First-principles data

At the rev-vdW-DF2 level, Mo2WZrS8 (P-6m2, #187) shows an average volume per atom of 19 A^3/atom.
According to r²SCAN+rVV10, C12H9NOS2 (P21/c) (at 1 GPa) has an average volume per atom of 10 A^3/atom. Measurements on C12H9NOS2 (P21/c) at ambient pressure find a volume of 11.04 Å³/atom (100 K, diffraction).
At the DFT (PBEsol) level, W6Mo (C2/m, #12) (12 GPa) shows an average volume per atom of 15 A^3/atom.
At the SevenNet-0+D3(BJ) (machine-learned potential) level, NbHfSrNaO6 (F-43m, #216) ((001) in-plane biaxial strain of +3%) shows an average volume per atom of 14 A^3/atom.
At the DFT (r2SCAN) level, Al7N5As2 (R3m, #160) shows an average volume per atom of 13 A^3/atom.
According to PET-OMAD-S (machine-learned potential), RhCaAs (P2_13, #198) (2 GPa) has an average volume per atom of 21 A^3/atom.
According to PET-OMat-S (machine-learned potential), Ga6BN2As5 (Cm, #8) has an average volume per atom of 18 A^3/atom.
According to DFT (PBEsol), Cr4W4Ta (I4/mmm, #139) ((001) in-plane biaxial strain of +2%) has an average volume per atom of 14 A^3/atom.
According to TM, PbZnOTe (P63mc) (remark: doubtful: the cell isn't fully relaxed) has an average volume per atom of 23 A^3/atom.
According to HSE06+D3, skippenite (Bi2Se2Te) (R-3m) has an average volume per atom of 31 A^3/atom. Experiment gives it a volume of 29.43 Å³/atom (diffraction).
According to EAM (force field), Al4Ag5 (Immm, #71) ((010) in-plane biaxial strain of +2.4%) has an average volume per atom of 17 A^3/atom.
At the DFT (r2SCAN) level, TaNb2W5 (Fmmm) shows an average volume per atom of 17 A^3/atom.
At the DFT (r2SCAN) level, Mg2SnSiN4 (I-42m) (+1% uniaxial strain along [001]) shows an average volume per atom of 12 A^3/atom.
According to SevenNet-0 (machine-learned potential), CaBi2TiO6 (R3) has an average volume per atom of 15 A^3/atom.
At the DFT (PBEsol) level, IrCoGe2Si2 (R-3m) shows an average volume per atom of 15 A^3/atom.
At the hybrid DFT (HSE06) level, InAl2GaP3Sb (Ima2) shows an average volume per atom of 24 A^3/atom.